{"compound": "BaPd₂S₄", "space_group": "P2₁/m", "method": "r²SCAN", "electron band mass [m0]": 0.89}
{"compound": "ZrTaSTe3", "space_group": "P3m1", "system": "-1.5% biaxial strain in the (0001) plane", "method": "rVV10", "remark": "doubtful", "elastic strain energy [meV per atom]": 3.604}
{"compound": "YV4Cu3O12", "space_group": "Im-3", "method": "PBEsol", "net magnetization [μB/atom]": 0.03}
{"compound": "Pd2AgAuZn", "space_group": "Cmcm", "method": "PBEsol", "calculated bandgap [eV]": 0.00}
{"compound": "NbPd₃Zn₂", "space_group": "P4/mmm", "method": "PBEsol", "formation energy [eV per atom]": -0.50}
{"compound": "Ca2PdPt5Al4", "space_group": "Cmmm", "method": "PBEsol", "remark": "doubtful", "density of states within about 0.4 eV of the Fermi energy [states/eV per atom]": 0.266}
{"compound": "cubic strontium titanium trioxide", "system": "biaxial ε∥ = +1.2%, (111) plane", "observed": "unstrained SrTiO3 (cubic perovskite, Pm-3m): highest zone-centre phonon 546.1 cm⁻¹ (single crystal, 300 K, FTIR reflectivity)", "method": "PBEsol", "remark": "without LO-TO splitting", "maximum zone-center phonon frequency (no LO-TO splitting) [cm-1]": 522}
{"compound": "ClEu₂H₃", "space_group": "P3̄m1", "method": "PBEsol", "lattice constant a [Å]": 3.939, "length of lattice vector c [Å]": 6.554, "density [g/cm³]": 6.456, "average nearest-neighbor distance [Å]": 2.445}
{"compound": "N-diniobium pentoxide", "space_group": "C2/m", "system": "biaxial ε∥ = -1.2%, (001) plane", "method": "PET-MAD-S 1.6 (machine-learned potential)", "elastic strain energy [meV per atom]": 4.522, "mean in-plane stress (negative in compression) [GPa]": -4.319}
{"compound": "Ge₆Se₅Te", "space_group": "C2/m", "system": "+1% strain along [010], no Poisson relaxation", "method": "BEEF-vdW", "calculated smallest valence-to-conduction band gap at the same k-point [eV]": 0.328}
{"compound": "Ag₂Au₃LiMg", "space_group": "C2", "method": "r²SCAN", "atomic volume [Å³ per atom]": 18.4}
{"compound": "Cs2SCl2Br4", "space_group": "I4/mmm", "method": "r²SCAN", "atomic volume [Å³ per atom]": 33.3}
{"compound": "MoFe5", "space_group": "P-62m", "method": "optB88-vdW", "net magnetization [μB/atom]": 0.09}
{"compound": "BaMgAgGa", "space_group": "R3m", "method": "WC", "calculated bandgap [eV]": 0.00}
{"compound": "BNTi₂", "space_group": "Cmcm", "system": "[010] axis strained uniaxially by +1.5%", "method": "r²SCAN", "lattice constant a [Å]": 3.127, "cell length b [Å]": 17.38, "length of lattice vector c [Å]": 3.005, "density [g/cm³]": 4.903, "average nearest-neighbor distance [Å]": 1.969, "smallest first-neighbour distance of titanium [Å]": 2.028}
{"compound": "CuMoO₄ (cupric molybdate)", "space_group": "Cmcm", "system": "[100] axis strained uniaxially by +1.6%", "method": "HSE06", "calculated bandgap [eV]": 3.47}
{"compound": "AsBeCaH", "space_group": "P3m1", "method": "HSE06", "formation energy [eV per atom]": -0.82}
{"compound": "3R-molybdenum(IV) selenide", "system": "[0001] axis strained uniaxially by -2%", "observed": "MoSe2 (P63/mmc): hole mass 0.6 m_e (monolayer, 80 K, micro-ARPES)", "method": "LDA", "reciprocal of the direction-averaged inverse hole effective mass [m0]": 0.935}
{"compound": "Br₄GaHg", "space_group": "P1̄", "method": "rev-vdW-DF2", "calculated bandgap [eV]": 2.13}
{"compound": "Ba₄Bi₃LiO₁₂", "space_group": "Im3̄m", "system": "[111] axis strained uniaxially by -2%", "method": "HSE06", "calculated smallest valence-to-conduction band gap at the same k-point [eV]": 2.068, "elastic strain energy [meV per atom]": 3.189, "applied uniaxial stress (σ > 0 for tension) [GPa]": -3.216}
{"compound": "CuGaPd₂", "space_group": "P4/mmm", "system": "biaxial ε∥ = +1.6%, (001) plane", "method": "PET-OMat-S (machine-learned potential)", "elastic strain energy [meV per atom]": 2.925, "mean in-plane stress (negative in compression) [GPa]": 1.939}
{"compound": "ordered In₀.₅Ga₀.₃₇₅Al₀.₁₂₅Sb", "space_group": "P4̄m2", "method": "r2SCAN+rVV10", "remark": "doubtful: it includes the strain energy of another functional's geometry", "formation energy [eV per atom]": -0.19}
{"compound": "SeF6", "space_group": "Im-3m", "system": "at 6 GPa", "method": "r2SCAN+D3(BJ)", "remark": "doubtful", "reciprocal of the direction-averaged inverse hole effective mass [m0]": 4.514}
{"compound": "Co₇Ti", "space_group": "P6̄m2", "system": "biaxial ε∥ = +0.75%, (0001) plane", "method": "PBEsol", "remark": "doubtful", "lattice constant a [Å]": 5.014, "length of lattice vector c [Å]": 3.998, "density [g/cm³]": 8.784, "average nearest-neighbor distance [Å]": 2.447, "smallest first-neighbour distance of cobalt [Å]": 2.416, "largest Co–ligand distance in the first coordination shell [Å]": 2.598}
{"compound": "wurtzite cadmium(II) selenide", "system": "[11̄00] axis strained uniaxially by +2.4%", "observed": "unstrained CdSe (P63mc): electron mass 0.13 m_e (mean value)", "method": "r²SCAN", "electron band mass [m0]": 0.10}
{"compound": "Fe₂Pt₅Zn", "space_group": "I4/mmm", "system": "moments aligned ferromagnetically", "method": "WC", "density of states within about 0.4 eV of the Fermi energy [states/eV per atom]": 0.784, "spin polarization near EF [%]": -10.70, "max. atomic spin moment ms [μ_B]": 2.939}
{"compound": "Co₈Ge", "space_group": "I4/mmm", "method": "OFR2", "density of states within about 0.2 eV of the Fermi energy [states/eV per atom]": 1.037, "spin polarization near EF [%]": -64.22, "max. atomic spin moment ms [μ_B]": 1.619}
{"compound": "B₃ReU", "space_group": "P6₃/mmc", "method": "WC", "density of states within about 0.2 eV of the Fermi energy [states/eV per atom]": 0.708}
{"compound": "CoPt7", "space_group": "Fm-3m", "system": "-1% biaxial strain in the (001) plane", "method": "HISS", "remark": "doubtful", "atomic volume [Å³ per atom]": 14.7}
{"compound": "O₆Ti₂W", "space_group": "C2", "method": "MACE-MPA-0 (machine-learned potential)", "remark": "doubtful: it relaxed to a cell whose proportions differ from the given one's by over 8%", "G_Hill [GPa]": 9.39, "E_VRH [GPa]": 26.31, "Poisson's ratio (Voigt–Reuss–Hill average)": 0.401, "longitudinal wave velocity of the polycrystalline aggregate [km s⁻¹]": 4.153, "transverse wave speed cT in a polycrystalline solid [km s⁻¹]": 1.689, "Debye temperature derived from elastic moduli [K]": 206.2}
{"compound": "INdO", "space_group": "P4/nmm", "method": "rVV10", "atomic volume [Å³ per atom]": 25.4}
{"compound": "TaNi7", "space_group": "C2/m", "system": "spins ferromagnetic", "method": "SCAN+rVV10", "net magnetization [μB/atom]": 0.27}